DFT results

At the DFT-r2SCAN level, Ba2IrPtO6 (space group Fm-3m) (remark: not the ground state) shows an E$_{f}$ of -1.61 eV/atom.
At the HSE12s+SOC level, PdNb$_{3}$ (space group Pm-3n, No. 223) shows a N(E) within ~0.2 eV of E$_{F}$ of 0.945 states/eV per atom.
According to MEAM (force field), Pt$_{4}$Mo (space group I4/m, No. 87) ((001) biaxial strain, ε$_{∥}$ = +1%, ε$_{⊥}$ = 0) has a strain energy of 5.282 meV per atom and an average in-plane stress (σ$_{xx}$ + σ$_{yy}$)/2 (tensile > 0) of 5.489 GPa.
At the HISS+SOC level, AuLuSi (space group P6$_{3}$mc, No. 186) shows an atomic volume of 19.0 Å³/atom. When AuLuSi (P-6m2) is measured, the volume is 18.79 Å³/atom (diffraction).
According to DFT-HSE06, HgZn4SSe4 (space group R3m) (+0.5% biaxial strain in the (10-10) plane) has an atomic volume of 23.8 Å³/atom.
According to PET-OMAD-S (machine-learned potential), Zr2InN (space group R-3m) has a Hill shear modulus of 64.90 GPa, an E$_{VRH}$ of 166.3 GPa, a c$_{11}$ of 228.0 GPa, a c$_{12}$ of 68.47 GPa, a c$_{13}$ of 80.31 GPa and a c$_{33}$ of 225.9 GPa.
At the DFT-PBEsol level, Bi$_{2}$Mn$_{2}$Ba (space group I4/mmm, No. 139) (P = 0.5 GPa) shows a magnetization M of 0.00 μ_B/atom.
According to DFT-PBEsol, VTaN$_{2}$ (space group Pmm2, No. 25) has a N(E) within ~0.2 eV of E$_{F}$ of 0.098 states/eV per atom, a Hill shear modulus of 255.2 GPa, an E$_{VRH}$ of 615.0 GPa, a ν (Hill average) of 0.205, a polycrystalline P-wave velocity of 7.809 km s⁻¹ and a transverse elastic wave velocity in the polycrystal of 4.756 km s⁻¹.
At the DFT-r2SCAN level, Ga$_{5}$P$_{3}$As$_{2}$ (space group Cm, No. 8) (P = 2 GPa) shows an atomic volume of 20.7 Å³/atom.
At the r²SCAN-L level, SnCu$_{2}$Te$_{3}$ (space group Imm2, No. 44) (biaxial ε$_{∥}$ = -0.8%, (001) plane) shows a N(E) within ~0.2 eV of E$_{F}$ of 0.108 states/eV per atom.
According to rVV10, B7NAs6 (space group R3) has a calculated lowest direct bandgap of 2.546 eV.
At the DFT-r2SCAN level, AlAgRb$_{2}$I$_{6}$ (space group Fm-3m, No. 225) (remark: doubtful) shows a hole effective mass (harmonic mean over directions) of 0.822 m0.
At the DFT-HSE06 level, Li2PbGeSeS3 (space group Cm) shows a calculated electronic band gap of 2.75 eV.
According to DFT-r2SCAN, NaBrF$_{2}$ (space group P6$_{3}$/mmc, No. 194) (-1% [0001] uniaxial strain) has a lattice parameter a of 3.780 Å, a unit-cell parameter c of 11.66 Å, a density ρ of 3.241 g/cm^3, an avg. NN distance r$_{NN}$ of 2.085 Å, a shortest Br–neighbor distance in the first coordination shell of 1.989 Å and a longest Br–neighbour distance in the first coordination sphere of 1.989 Å.
According to DFT-HSE06, CrNb$_{6}$ (space group C2/m, No. 12) (+1% [100] uniaxial strain) has a calculated electronic band gap of 0.00 eV.
According to DFT-HSE06, YCdAsSe (space group R3m, No. 160) (remark: doubtful: it includes the strain energy of another functional's geometry) has an E$_{f}$ of -1.01 eV/atom.
At the DFT (LDA) level, hexagonal YSi$_{2}$ (+2.4% [1-100] uniaxial strain) shows a N(E) within ~0.2 eV of E$_{F}$ of 0.533 states/eV per atom, an average electron speed at the Fermi level of 7.001 10⁵ m/s and a stress along the uniaxial loading direction (positive for tension) of -1.722 GPa.
At the HSEsol level, ZnTa$_{4}$C$_{2}$P (space group P-6m2, No. 187) shows an atomic volume of 13.6 Å³/atom.
According to rigid-ion Morse (force field), Mg$_{2}$SiO$_{4}$ (space group P-3m1, No. 164) (-2.4% [1-100] uniaxial strain) has an atomic volume of 10.7 Å³/atom. In experiments on unstrained Mg2SiO4 (Pnma), the volume is 10.34 Å³/atom (diffraction).
According to DFT-HSE06, sinoite (Si$_{2}$N$_{2}$O) has a calculated lowest direct bandgap of 6.642 eV.
According to r²SCAN+D3(BJ)-ATM, TaAlBa$_{2}$O$_{6}$ (space group Fm-3m, No. 225) (P = 8 GPa) (remark: without LO-TO splitting) has an ω$_{max}$(Γ) of 832 1/cm.
According to revTPSS, hexagonal WN (space group P-6m2, No. 187) has a N(E) within ~0.4 eV of E$_{F}$ of 0.541 states/eV per atom.
According to DFT-HSE06, Cs$_{2}$PoI$_{6}$ (space group I4/m, No. 87) has a calculated lowest direct bandgap of 2.348 eV.
At the MVS level, AcRbTe$_{2}$ (space group P6$_{3}$/mmc, No. 194) (constrained to the CsAcTe$_{2}$ lattice) shows a calculated electronic band gap of 2.69 eV.
At the TM level, La$_{2}$CN$_{2}$O$_{2}$ (space group P-3m1, No. 164) shows a calculated electronic band gap of 3.57 eV.
According to DFT-r2SCAN, Ag$_{2}$SrGeS$_{4}$ (space group I222, No. 23) has an atomic volume of 22.6 Å³/atom.
At the DFT-HSE06 level, Si$_{5}$C$_{3}$Ge$_{2}$ (space group I-4m2, No. 119) (biaxial ε$_{∥}$ = -0.8%, (001) plane) shows a calculated electronic band gap of 0.00 eV.
At the DFT-HSE06 level, In$_{2}$Ca$_{3}$Ge (space group Cmmm, No. 65) (remark: doubtful) shows a N(E) within ~0.2 eV of E$_{F}$ of 0.251 states/eV per atom.
According to DFT-HSE06, TiNbB4 (space group Pmma) (2 + 2 superlattice) has a calculated electronic band gap of 0.00 eV.
At the DFT-PBEsol level, BeZnSi2As4 (space group I-42m) shows a hole effective mass (harmonic mean over directions) of 0.182 m0, a Hill shear modulus of 51.13 GPa, an E$_{VRH}$ of 126.3 GPa, a c$_{11}$ of 128.0 GPa and a c$_{12}$ of 55.31 GPa.
At the r²SCANh level, BiSbSTeSe (space group Cm) (remark: doubtful: it includes the strain energy of another functional's geometry) shows an enthalpy of mixing ΔH$_{mix}$ from the C2/m end members BiSbSTe$_{2}$ and BiSbSSe$_{2}$ of 9.320 meV per atom.
According to DFT-PBEsol, TaMo2N3 (space group R32) has a c$_{33}$ of 781.0 GPa, a c$_{44}$ of 164.4 GPa, a direction-averaged Drude plasma frequency of 5.998 eV, an ω$_{p}$ (basal plane) of 5.680 eV, a Drude plasma energy ħω_p along the c axis of 6.589 eV and a product of resistivity and electron mean free path, averaged over directions of 7.332 10⁻¹⁶ Ω m².